Within r²SCAN+rVV10, for the best-conducting or the mean polarisation, ThNiSi [I4_1md, no. 109] is found to have an energy of the lowest plasmon for the best-conducting or the mean polarisation of 15.18 eV.
Cs2MgSiO4 [Cmc2_1, no. 36] was studied in r2SCAN, where its calculated least direct gap equals 4.67 eV.
Within r²SCAN+rVV10, CsZn2AsH2 [P-3m1, no. 164] is found to have an energy of formation of -0.22 eV/atom.
NaSn [P4/mmm, no. 123] was studied in r2SCAN, where its resistivity at 300 K of a square wire 8 nm wide in r2SCAN equals 20.8 μΩ cm.
Within PET-MAD, in a cluster expansion on structures that the potential relaxed and DFT didn't, LiLaBiSb [P4/nmm, no. 129] (pair: Bi Sb) is found to have a disordering temperature by a learned potential's cluster expansion of 734 K, a share of antisites at 1000 K by a learned potential's cluster expansion of 26.4 % and an ordering energy by a learned potential's cluster expansion of 22 meV per atom.
SmSF [P4/nmm, no. 129] was studied in the Hubbard-I limit (on PBEsol, with multiplets scaled to measurement), where its f ion's valence in the Hubbard-I limit equals 3 and its energy to bring an electron from the filled bands into the f shell, in the Hubbard-I limit equals 2.9 eV.
Nd2Ti3O9 [C2/m, no. 12] was studied in PBEsol, of the electrons alone, at long wavelengths, where its refractive index equals 2.469 and its birefringence equals 0.026.
Within DD-r²SCANH with spin-orbit coupling, NH4I [P4/nmm, no. 129] is found to have an excess of the least direct gap over the band gap by DD-r2SCANH of 0.00 eV.
Within QSGW, Li4ZnO3 [I-4m2, no. 119] is found to have a calculated band gap of 7.63 eV.
Within r²SCAN, for the best-conducting or the mean polarisation, Ca3In10Sb2Te [P4/mmm] is found to have an energy of the lowest plasmon for the best-conducting or the mean polarisation of 12.13 eV.
Within r²SCAN+rVV10, Y6C3I7 [Cm, no. 8] is found to have a spin polarisation of the current, negative for the minority spin of 0.0 %, a root-mean-square Fermi velocity of 2.75 10⁵ m/s, a lowest plasma frequency of any direction of 0.23 eV, a resistivity times mean free path of 103.5 10⁻¹⁶ Ω m², a resistivity times mean free path, along the best axis of 37.8 10⁻¹⁶ Ω m² and a highest plasma frequency of 2.06 eV.
Pt2InBi [P-6m2, no. 187] was studied in r2SCAN, where its resistivity at 300 K of a square wire 8 nm wide in r2SCAN equals 19.7 μΩ cm.